DFT results

Task: estimate the r2SCAN meta-GGA result for Bi7ILa8O32 (P1, #1) (NM calculation).
Answer: volume 14.9 Å³/atom

Q: What does r2SCAN meta-GGA give for Mg6TaSb2N9 (C2/m)?
A: The volume is 10.6 Å³/atom.

Q: What does r2SCAN+rVV10 give for 2H-BaMnO3 (P6_3/mmc, #194)?
A: The volume is 13.3 Å³/atom.
Measurements on BaMnO3 (P63/mmc) find a volume of 13.54 Å³/atom (diffraction).

Task: estimate the r2SCAN meta-GGA result for Cs2O4PbTi (R-3m, #166).
Answer: volume 23.9 Å³/atom

Q: What does r2SCAN meta-GGA give for Ba6O18Ta5 (R-3m, #166)?
A: The volume is 14.3 Å³/atom.

Q: What does r2SCAN+U+rVV10 give for Cu2O5Si2 (Ccc2, #37)?
A: The volume is 14.7 Å³/atom.

Q: What does HSE06+D3 give for Se2TlY (P-3m1, #164)?
A: The volume is 27.9 Å³/atom.

Task: estimate the r2SCAN meta-GGA result for NZn2Zr4 (Fd-3m, #227).
Answer: volume 17.2 Å³/atom

Task: estimate the r2SCAN+rVV10 result for LiInSn2Sb4 (I-42m).
Answer: volume 33.3 Å³/atom

Q: What does HSE06 hybrid DFT give for KSiH3S (C2/m)?
A: The volume is 21.3 Å³/atom.

Task: estimate the r2SCAN+rVV10 result for Ge2I6Zn (P-3m1, #164).
Answer: volume 34.2 Å³/atom

Task: estimate the r2SCAN meta-GGA result for Mo7Se8 (P-1, #2).
Answer: volume 21.1 Å³/atom

Q: What does r2SCANh give for Ag16Ge8Hg7PdS32 (P1, #1)?
A: The volume is 22.9 Å³/atom.

Q: What does r2SCAN+rVV10 give for Al5InSe12Zn3 (C2, #5)?
A: The volume is 24.2 Å³/atom.

Task: estimate the r2SCAN meta-GGA result for RhCu9Al8 (R-3m).
Answer: volume 13.6 Å³/atom

Q: What does r2SCAN meta-GGA give for O2SY2 (P6_3/mmc, #194)?
A: The volume is 16.5 Å³/atom.

Q: What does r2SCAN+rVV10 give for SrCu2GeSe4 (I222)?
A: The volume is 23.5 Å³/atom.

Q: What does r2SCAN meta-GGA give for LaTiGe (P4/nmm)?
A: The volume is 23.8 Å³/atom.

Q: What does r2SCAN+U give for BeCr2O4 (Pnma, #62)?
A: The volume is 9.1 Å³/atom.

Task: estimate the r2SCAN+rVV10 result for CsLi2Sb (Cmcm, #63).
Answer: volume 33.5 Å³/atom

Q: What does HSE06+D3 give for BrITi (R3m, #160)?
A: The volume is 28.5 Å³/atom.

Q: What does HSE06 hybrid DFT give for Mg10Ni3O16 (C2/m, #12) (NM calculation)?
A: The volume is 9.8 Å³/atom.

Q: What does r2SCAN meta-GGA give for Cu4Pd12Se3S4 (I-43m)?
A: The volume is 15.8 Å³/atom.

Q: What does r2SCAN+rVV10 give for KRu4Se2Ta5 (P4/mmm, #123)?
A: The volume is 17.1 Å³/atom.

Task: estimate the r2SCAN meta-GGA result for double perovskite Ba2ScTaO6 (Fm-3m).
Answer: volume 14.0 Å³/atom

Q: What does r2SCAN meta-GGA give for LaOS (Cmce, #64)?
A: The volume is 19.6 Å³/atom.
In experiments on it, the volume is 19.43 Å³/atom (diffraction).

Task: estimate the r2SCAN+rVV10 result for RbLi2Bi2SbTe3Se3 (C2/m).
Answer: volume 31.7 Å³/atom

Task: estimate the r2SCAN+rVV10 result for H4InNSSe (I2_12_12_1, #24).
Answer: volume 16.1 Å³/atom

Q: What does r2SCAN meta-GGA give for CaTa2N2 (R-3m)?
A: The volume is 13.4 Å³/atom.

Task: estimate the r2SCAN meta-GGA result for Ti8N7 (Fm-3m).
Answer: volume 10.1 Å³/atom

Q: What does r2SCAN meta-GGA give for MnBe2P2 (P42/nmc)?
A: The volume is 15.2 Å³/atom.

Q: What does r2SCAN meta-GGA give for S32V17 (R3m, #160)?
A: The volume is 18.0 Å³/atom.